Calculated properties

cubic PbSn3Te4 (Pm-3m) was studied in r²SCAN+rVV10, where its formation energy equals -0.33 eV per atom.
Within HSE06, Ca3Cu12NiO16 (Fmm2) is found to have a formation energy of -1.10 eV per atom.
Within r²SCAN+rVV10, K2PaCl6 (P21/c) (remark: the magnetic order is undecided) is found to have a largest atomic moment of 0.92 μB, a magnetisation of 0.04 T and a lead of parallel spins over the best other order of 0.0 meV per magnetic atom.
trigonal Pd2Nb5Mo2N6 (P3m1) was studied in r²SCAN+rVV10, where its density equals 9.09 g/cm³, its energy above competing phases equals 48 meV/atom, its cohesive energy equals 6.57 eV/atom and its states at Fermi level equals 0.31 per eV per atom.
ZnBeSe2 (I-42d) was studied in r2SCAN, where its theoretical band gap equals 3.16 eV.
Within r²SCANh, tetragonal LiBaAgTe2 (I-4m2) is found to have a theoretical band gap of 1.67 eV.
Within r2SCAN, the (0001) surface of rhombohedral CoGaSn (R-3m) (no spin) is found to have a surface energy of 0.84 J/m².
Within HSE06+D3, monoclinic RbW2O4F5 (P2/c) is found to have a net magnetic moment of 0.00 μB per atom.
Within r2SCAN, cubic Mn2As (F-43m) is found to have a formation energy of -0.25 eV per atom.
Within HSE06, tetragonal MgZnBe2Te4 (I-4) is found to have a complexity factor of the holes in HSE06 of 1.7, a hole mass in HSE06, in the lightest direction of 0.51 mₑ, a hole mass in HSE06, in the heaviest direction of 0.51 mₑ, a least vertical distance from the holes' band to the next, near its edge, in HSE06 of 0.01 eV, an assured complexity factor of the holes in HSE06 of 1.7 and an assured density-of-states mass of the holes in HSE06 of 0.72 mₑ.
A neutral gallium monovacancy (V_{Ga}) in orthorhombic Fe5Ga2B2 (Cmce) (Ga-rich) was studied in r2SCAN, where its formation energy equals 1.60 eV.
cubic RhAuZn2 (Fm-3m) was studied in r2SCAN, where its density equals 12.53 g/cm³, its energy above competing phases equals 61 meV/atom, its cohesive energy equals 3.30 eV/atom and its states at Fermi level equals 0.53 per eV per atom.
The (151) surface of ScGe2 (Cmcm) was studied in LDA, where its surface energy equals 1.37 J/m².
Within r²SCANh, LaNb2O6 (Pmma) is found to have a largest atomic moment of 0.12 μB and a magnetisation of 0.05 T.
The (100) surface of orthorhombic NbVO5 (Pnma) was studied in r2SCAN, where its surface energy equals 0.47 J/m².
monoclinic Ba3SrSi2 (P2_1/m) was studied in PBEsol, where its formation energy equals -0.38 eV per atom.
triclinic V7S13 (P1) was studied in r2SCAN, where its shear modulus equals 34 GPa and its Young's modulus equals 81 GPa.
Within PBEsol, TiPtGa (P63/mmc) is found to have a bulk modulus of 181 GPa.
tetragonal Ru5OsAl7 (I4mm) was studied in r2SCAN, where its density equals 8.43 g/cm³, its energy above competing phases equals 16 meV/atom, its cohesive energy equals 5.66 eV/atom and its states at Fermi level equals 0.62 per eV per atom.
trigonal HfO2 (P-3m1) was studied in r²SCAN+rVV10, where its shear modulus equals 44 GPa and its Young's modulus equals 111 GPa. In experiments on HfO2 (P21/c), the shear modulus is 109.2 GPa (powder, sonic resonance at room temperature). In experiments on HfO2 (phase not stated), the Young's modulus is 220 GPa.
Cs3CuSi2Te2S4 (C2/c) was studied in r²SCAN+rVV10, where its shear modulus equals 6 GPa and its Young's modulus equals 15 GPa.
cubic Zr6Nb2C7 (P4_332) was studied in r2SCAN, where its bulk modulus equals 218 GPa.
Within r2SCAN, Fe3Ga4 (C2/m) is found to have a volume of 13.7 Å³ per atom. As measured, Fe3Ga4 (C2/m) has a volume of 13.88 Å³/atom (diffraction).
tetragonal KAl5Sb4Te2 (I-4m2) was studied in r²SCAN+rVV10, where its net magnetic moment equals 0.00 μB per atom.
hexagonal K2S (P-62m) was studied in r²SCAN+rVV10, where its theoretical band gap equals 2.61 eV.
The (10-11) surface of hexagonal LaPd5 (P6/mmm) was studied in r2SCAN, where its surface energy equals 1.51 J/m².
Within r²SCAN+rVV10, orthorhombic CsHf4Si6Te2 (Cmmm) is found to have a volume of 20.5 Å³ per atom.
monoclinic Ca5Mg4N6 (C2/m) was studied in HSE06, where its theoretical least direct gap equals 3.07 eV.
triclinic CsHS4 (P1) was studied in r²SCAN+rVV10, where its formation energy equals -0.47 eV per atom.
Within r2SCAN, tetragonal LaTmO2Te (I4mm) (remark: 4f levels left out) is found to have a theoretical least direct gap of 2.68 eV.
triclinic Y15CdIn15SiO48 (P1) was studied in HSE06, where its volume equals 12.7 Å³ per atom.
The (21-30) surface of hexagonal WIr6 (P6_3/m) was studied in r2SCAN, where its surface energy equals 2.82 J/m².